Calculated properties

When CdHgTe2 (P3m1, No. 156) (-1% (0001) biaxial strain) is calculated with Stillinger-Weber (force field), the volume per atom is 33.4 Å³ per atom.
When HfZrO4 (C2/m) is calculated with SevenNet-0 (machine-learned potential), the volume per atom is 14.6 Å³ per atom.
When hafnium titanate (P-42_1m, No. 113) (ε_[100] = +1%, uniaxial) is calculated with rev-vdW-DF2, the volume per atom is 11.4 Å³ per atom.
We ran DFT-r2SCAN on ScNbCS (R3m, No. 160) and found that its volume per atom is 14.4 Å³ per atom.
We ran PBE+D3(BJ) on sylvanite (AuAgTe4) and found that its volume per atom is 27.6 Å³ per atom. When AuAgTe4 (P2/c) is measured, the volume is 27.81 Å³/atom (diffraction).
When HfCrNbN3 (Imm2, No. 44) (under 16 GPa) is calculated with MACE-MPA-0 (machine-learned potential), the volume per atom is 10.0 Å³ per atom.
We ran optB88-vdW on WZr3Te8 (Imm2, No. 44) and found that its volume per atom is 30.8 Å³ per atom.
When half-Heusler TiPtGe (F-43m, No. 216) (+0.5% (111) biaxial strain) is calculated with DFT-PBEsol, the volume per atom is 17.4 Å³ per atom.
When Al2CTe (R3m, No. 160) is calculated with SevenNet-l3i5 (machine-learned potential), the volume per atom is 18.5 Å³ per atom.
We ran MACE-MPA-0 (machine-learned potential) on PdPtGe2 (Pmc21) and found that its volume per atom is 16.6 Å³ per atom.
When moncheite (platinum ditelluride) (ε_[0001] = +2%, uniaxial) is calculated with r2SCAN+D3(BJ), the volume per atom is 25.1 Å³ per atom. Experimentally, unstrained PtTe2 (P-3m1) has a volume of 24.43 Å³/atom (diffraction).
We ran DFT (LDA) on B2NP (R3m, No. 160) (+1.6% (11-20) biaxial strain) and found that its volume per atom is 8.7 Å³ per atom.
We ran PET-OMat-S+D3(BJ) (machine-learned potential) on BiTaCl8 (P2, No. 3) and found that its volume per atom is 29.2 Å³ per atom.
When S (P3221) is calculated with PBE+D3(BJ), the volume per atom is 23.0 Å³ per atom. Measurements on S (Fddd) find a volume of 25.76 Å³/atom (298 K, diffraction).
We ran PBE+U on Sr5Ni2V3O14 (P-3m1, No. 164) and found that its volume per atom is 13.4 Å³ per atom.
When arsenic triiodide (R-3, No. 148) (under 4 GPa) is calculated with DFT (LDA), the volume per atom is 30.0 Å³ per atom. In experiments on AsI3 (R-3) at ambient pressure, the volume is 40.19 Å³/atom (diffraction).
We ran CHGNet 0.3.0 (machine-learned potential) on HgZn3S4 (P-4m2, No. 115) (-1.2% (001) biaxial strain) and found that its volume per atom is 21.6 Å³ per atom.
When Co2CSe (Pmn21) is calculated with PET-OMat-S (machine-learned potential), the volume per atom is 12.1 Å³ per atom.
We ran PET-OMat-S (machine-learned potential) on Sc6BSnSi (P-6, No. 174) and found that its volume per atom is 20.1 Å³ per atom.
We ran GFN1-xTB (tight binding) on Ga2PAs (Cmm2) (-3% uniaxial strain along [100]) and found that its volume per atom is 22.8 Å³ per atom.
When Li4Tl2CS (R-3m, No. 166) is calculated with DFT-PBE, the volume per atom is 18.3 Å³ per atom.
When Ba2RuTaO6 (P4/mmm, No. 123) (+2.4% (001) biaxial strain) is calculated with DFT-PBEsol, the volume per atom is 13.7 Å³ per atom.
We ran DFT-PBEsol on lutetium(III) telluride (R-3c, No. 167) and found that its volume per atom is 32.6 Å³ per atom.
We ran SevenNet-0 (machine-learned potential) on AuNiSn2 (P-3m1, No. 164) and found that its volume per atom is 20.3 Å³ per atom.